Computed values

vdW-DF-cx gives ordered Zr0.5Ti0.5Si2 [C2/m, monoclinic] a DOS within ~0.4 eV of E_F of 0.266 states/eV per atom.
MACE-MPA-0 (machine-learned potential) gives HfZrPtP [P21/m, monoclinic] a G_H of 64.11 GPa, a VRH Young's modulus of 169.0 GPa, a Poisson's ratio from the Hill-averaged bulk and shear moduli of 0.318, a polycrystalline longitudinal sound velocity of 4.573 km s⁻¹, a polycrystalline transverse sound velocity of 2.363 km s⁻¹ and an elastic-constant Debye temperature T_D of 301.0 K.
DFT (PBEsol) gives vacancy-ordered double perovskite Cs2PtCl6 [Fm-3m] (-0.5% uniaxial strain along [111]) a calculated electronic band gap of 1.95 eV. As measured, unstrained Cs2PtCl6 (Fm-3m) has an optical gap of 2.16 eV (powder).
DFT-LDA predicts that a two-dimensional crystal of PtSSe has an electron affinity (EA) of 4.65 eV.
rev-vdW-DF2 gives CoAuBi4 [C2/m, monoclinic] an a-axis length of 13.10 Å, a b lattice parameter of 3.346 Å, a cell length c of 7.105 Å, a theoretical density of 12.09 g/cm^3, an average nearest-neighbor distance of 2.903 Å and a lattice parameter β (conventional cell) of 105.6 °.
DFT-LDA predicts that PbGeO2 [P4/nmm, tetragonal] has a mean atomic volume of 16.1 Å3/atom.
rev-vdW-DF2 predicts that rock-salt ZnO [Fm-3m, cubic] has a G_H of 66.65 GPa, a VRH Young's modulus of 177.4 GPa, a ΔE (vs. P42/mnm phase) of 86.39 meV per atom, a Poisson's ratio from the Hill-averaged bulk and shear moduli of 0.331 and a polycrystalline longitudinal sound velocity of 6.239 km s⁻¹. In experiments on ZnO (P63mc), the shear modulus is 45.5 GPa (single crystal, 298 K), the Young's modulus is 123.5 GPa (bulk reference value, conventional grain size), the Poisson's ratio is 0.36 (polycrystal, 298 K) and the longitudinal speed of sound is 6.4 km/s (300 K).
DFT-LDA predicts that Pb3Si [P-4m2, tetragonal] (with the lattice vectors of Sn3Si) has a DOS within ~0.2 eV of E_F of 0.165 states/eV per atom.